Simulation summary

HSE12+SOC gives Cr3Si-type Nb₃Rh a V/N of 16.8 Å^3/atom. When it is measured, the volume is 16.73 Å³/atom (diffraction). r2SCAN+SOC gives YPt₂Sn in No. 225 a V/N of 19.4 Å^3/atom. DFT (PBEsol) predicts that Mg₂RhAl₃ in No. 166 has a V/N of 16.6 Å^3/atom. DFT (PBEsol) predicts that CMo₂ in No. 164 ((101̄0)-plane biaxial strain: +1.5%) has a V/N of 12.5 Å^3/atom. r2SCAN+rVV10 gives iron(III) tantalate in No. 119 a V/N of 12.2 Å^3/atom. DFT (PBEsol) gives AgInTe₂O₈ in No. 12 a V/N of 16.1 Å^3/atom. PET-MAD-S 1.6 (machine-learned potential) gives Pt₂PdB in No. 74 a V/N of 13.5 Å^3/atom. vdW-DF2 predicts that Sr₃ZnN₂O in No. 123 has a V/N of 19.8 Å^3/atom. BLYP predicts that Ca2Si3 in Immm has a V/N of 22.3 Å^3/atom. BEEF-vdW predicts that Pd₂In in No. 160 has a V/N of 18.2 Å^3/atom. DFT (LDA) gives nitrosyl fluoride in No. 19 (at 4.5 GPa) a V/N of 9.9 Å^3/atom. PBEsol+D3(BJ) gives BaMgZnGa₂ in No. 119 (uniaxial strain ε = +2% along [110]) a V/N of 22.1 Å^3/atom. HSE12s+SOC predicts that Ti₂Se in No. 129 has a V/N of 18.8 Å^3/atom. Measurements on Ti2Se (Pnnm) find a volume of 16.46 Å³/atom (diffraction). MACE-MPA-0 (machine-learned potential) gives WPtHg in No. 129 a V/N of 17.9 Å^3/atom. EAM (force field) gives Zr4PtAg in P4/mmm a V/N of 21.2 Å^3/atom. DFT (PBEsol) predicts that gallium in No. 63 (at 12 GPa) has a V/N of 15.8 Å^3/atom. In experiments on Ga (Cmcm) at ambient pressure, the volume is 18.68 Å³/atom (257 K, diffraction).